Computed values

Formula, Symmetry, Functional, Formation energy [eV per atom], experimental value
Mg(CH5N3)6(BH4)2, R-3, r2SCAN+rVV10, -0.29, -
ZnMoN2, P63mc, r2SCAN+rVV10, -0.49, -
Hf12TiN7, R-3, r2SCAN meta-GGA, -1.32, -
Au2GeTe2S, Cmc21, HSE06+D3, 0.03, -
YNiSb, F-43m, r2SCAN meta-GGA, -0.99, -
CoIn8V7O32, Fmm2, r2SCAN meta-GGA, -2.12, -
CsCl-type PdBe, -, DFT-LDA, -0.63, -
BaRhBi2, Cmcm, r2SCAN+rVV10, -0.68, -
MoSe2, P63/mmc, HSE06+D3, -0.75, "formation enthalpy -234.2 kJ/mol (powder, 298.15 K, fluorine-combustion calorimetry)"
Y3Ge6N11, P4bm, r2SCAN+rVV10, -0.73, -
Cu2CoO5, C2/c, r2SCAN meta-GGA, -0.71, -
Li4Ba3Bi4, Immm, r2SCAN+rVV10, -0.95, -
Ba3Sc2O6, I4/mmm, r2SCAN+rVV10, -3.39, -
Rb3NaW2O8, P-3m1, r2SCAN+rVV10, -2.38, -
cotunnite-type SnCl2, Pnma, r2SCAN+rVV10, -1.22, "formation enthalpy -325.1 kJ/mol (298 K, tabulated standard enthalpy of formation)"
B1 KCl, -, r2SCAN+rVV10, -2.29, formation enthalpy -436.5 kJ/mol (298 K)